DFT results

## (010)-oriented AlInGa4As6 surface (Cm), film 18.2 angstroms in thickness
DFT-PBEsol results
theoretical smallest direct gap: 0.901 eV

## alpha-germanium selenide (Pnma), ultrathin sheet, layer count 1
DFT (LDA) results
formation energy: -0.10 eV/atom

## MgSn2Pb2Se3Te2 (Cm)
DFT-PBE results
density: 6.510 g/cm³
mean distance to the nearest neighbour: 2.916 Å
lattice constant a: 13.73 Å
lattice constant b: 6.268 Å
lattice constant c: 9.721 Å
β of the conventional cell: 134.5 °

## (0001)-oriented hcp copper surface (P6_3/mmc), film 6.2 angstroms in thickness
DFT-PBE results
remark: doubtful
density of states within about 0.2 eV of the Fermi level: 0.358 states/eV per atom

## ordered Hf0.75Zr0.25N (Pm-3m), carbon substitutional on nitrogen (next to 4 Hf and 2 Zr), 1 out of 16
DFT (r2SCAN) results
lattice constant a: 4.538 Å
mean distance from the doped site to its 6 nearest neighbours: 2.249 Å
change in volume per atom: 0.520 %

## LiGaTe2 (P-4m2)
PBE0@PBE results
theoretical band gap: 2.09 eV
experiment: LiGaTe2 (chalcopyrite, I-42d): band gap = 2.31 eV

## (11-20)-oriented WC-type molybdenum monocarbide surface, film 8.7 angstroms in thickness
DFT-PBE results
remark: doubtful: it includes the strain energy of another functional's geometry
surface energy: 3.37 J/m2

## A7 antimony, substitutional indium dopant, 1 out of 32
DFT-PBEsol results
remark: doubtful: it includes the strain energy of another functional's geometry
substitution energy: 0.17 eV

## P (phosphorus), substitutional antimony dopant in a sheet, 6.25% Sb-doped, at an in-plane biaxial strain of +0.8%
DFT-PBE results
height between the outermost atoms: 2.602 Å
mean distance from the doped site to its 3 nearest neighbours: 2.567 Å
change in area per atom: 0.000 %

## ScIn2AlO6 (R3)
PW91 results
theoretical widest gap near the Fermi level: 2.719 eV
theoretical gap between filled and empty levels: 2.719 eV

## Na2AgIn3S6 (C2/m), (010) surface, 11.3 Å film
DFT-PBEsol results
mean distance to the nearest neighbour: 2.524 Å
distance between the film's outermost nuclei: 10.15 Å
shortest distance between two atoms: 2.340 Å

## (11-20)-oriented CoAg surface (P-6m2), film 6.6 angstroms in thickness
DFT (LDA) results
net magnetic moment: 0.80 μB/atom

## Sm-type lithium
DFT-PBEsol results
lattice constant a: 3.054 Å
lattice constant c: 22.73 Å
experiment: a = 3.101, c = 22.765 Å (9-layer polytype, polycrystal, 20 K, neutron powder diffraction by Berliner et al.)

## In4P2AsSb (Amm2), neutral arsenic on the indium site (next to 2 P and 2 Sb), 32-atom simulation cell
DFT (r2SCAN) results
theoretical gap between filled and empty levels: 0.000 eV

## SrPd2Ge2 (I4/mmm), platinum substitutional on palladium, 1 out of 10
DFT-PBEsol results
density of states within about 0.4 eV of the Fermi level: 0.540 states/eV per atom

## Sn (tin), film, in (111) orientation,, ca. 8 Å thick, outermost tin exchanged for antimony
DFT-PBEsol results
mean distance to the nearest neighbour: 3.300 Å
height between the outermost atoms: 5.352 Å
distance from a replaced site to the nearest atom of the rest of the film: 3.300 Å

## (010)-oriented ordered Sc0.8In0.2N surface (Immm), film 6.8 angstroms in thickness
DFT (r2SCAN) results
surface energy: 1.26 J/m2

## HfN (P63/mmc), (10-10) surface, 10.8 Å film
DFT (LDA) results
theoretical band gap: 0.00 eV
experiment: bulk HfN (Fm-3m): band gap = 0 eV (a metal, no gap)

## ordered In0.5Ga0.5Se (P6_3mc), ultrathin sheet, layer count 1
r2SCAN+D3(BJ) results
remark: doubtful
electron affinity: 4.33 eV

## NiAl3 (C2/m), (010) surface, 4.2 Å film
DFT (r2SCAN) results
work function: 4.53 eV

## HfTa2Si6, film, in (001) orientation,, ~13 Å slab cut parallel to {0001} of the hexagonal parent structure, with V occupying the outermost Si sites
DFT-PBEsol results
spin polarisation near the Fermi level: -11.74 %
largest spin moment on one atom: 0.741 μB

## Si2CGe (R3m), (11-20) surface, 10.0 Å film
DFT (LDA) results
theoretical band gap: 0.00 eV

## (110)-oriented chalcopyrite silver gallium sulfide surface, film 4.1 angstroms in thickness
HSE06@PBE results
electron affinity: 3.48 eV

## FeCl3 (ferric chloride), ultrathin sheet
DFT-PBE results
remark: not the ground state
mean distance to the nearest neighbour: 2.403 Å
height between the outermost atoms: 2.763 Å
lattice constant a: 6.188 Å
mean distance from Fe to its 6 nearest neighbours: 2.403 Å

## CuI (copper(I) iodide) (P3m1), ultrathin sheet, 2 ML
hybrid DFT (HSE06) results
theoretical smallest direct gap: 3.084 eV
experiment: bulk CuI (F-43m): band gap = 2.95 eV

## Cd2HgZnS2Se2 (Aem2)
Stillinger-Weber (force field) results
bulk modulus: 63 GPa

## (010)-oriented ordered PtS0.5Te0.5 surface (P2_1/m), film 3.8 angstroms in thickness
DFT-PBEsol results
density of states within about 0.2 eV of the Fermi level: 0.584 states/eV per atom

## (0001)-oriented Nb3Te4 surface (P6_3/m), film 9.0 angstroms in thickness
r2SCAN+rVV10 results
remark: doubtful: it includes the strain energy of another functional's geometry
surface energy: 1.07 J/m2

## MoSTe (P-3m1), N substituting for S, under -0.8% of biaxial strain in the (0001) plane (on the ordered crystal's own axes), 1 in 8
PBE+D3(BJ) results
lattice constant a: 3.292 Å
lattice constant c: 12.95 Å
mean distance from the doped site to its 3 nearest neighbours: 1.994 Å
change in volume per atom: -0.304 %

## LiNbF6 (lithium hexafluoroniobate) (R-3), neutral lithium vacancy, 32-atom simulation cell
hybrid DFT (HSE06) results
theoretical widest gap near the Fermi level: 6.733 eV
theoretical gap between filled and empty levels: 0.000 eV
net spin moment of the cell: 1 μB
largest spin moment on one atom: 0.101 μB

## (001)-oriented RbAgHfTe3 surface (P2_1/m), film 10.0 angstroms in thickness
hybrid DFT (HSE06) results
theoretical smallest direct gap: 1.483 eV

## (100)-oriented Na3LiAgCl3Br2 surface (Imm2), film 7.9 angstroms in thickness
PET-OMat-S (machine-learned potential) results
surface energy: 0.24 J/m2